## CoGeF$_{8}$ in Imm2
r2SCAN results
magnetic moment per atom: 0.00 Bohr magnetons per atom

## Ag2BaSiSe4 in I-42m
HSE06 results
calculated E$_{g}$^dir: 1.93 eV

## ThNi2Ge2 in I4/mmm
r2SCAN results
theoretical density: 9.81 g/cm^3
cohesive energy E$_{c}$: 5.32 eV per atom
DOS at E$_{F}$: 0.498 per eV per atom

## PbMnO$_{3}$ in P6$_{3}$mc
r2SCAN results
magnetic moment per atom: 0.00 Bohr magnetons per atom

## Mn$_{2}$Fe$_{3}$Ti$_{3}$O$_{12}$ in P1
r2SCAN+U results
formation enthalpy: -2.47 eV per atom

## spinel MgNi$_{2}$O$_{4}$
r2SCAN results
formation enthalpy: -1.60 eV per atom

## Cs$_{3}$Zr$_{2}$Cl$_{9}$ in R$\bar{3}$c, compare: mixture
PBEsol against the same mixture results
PBEsol energy relative to the mixture of competing phases: 14 meV per atom

## PtAs2 in Pa-3, no spin
PBE results
average volume per atom: 18.5 Å3/atom
experiment: PtAs2 (Pa-3): volume = 17.70 Å³/atom (diffraction)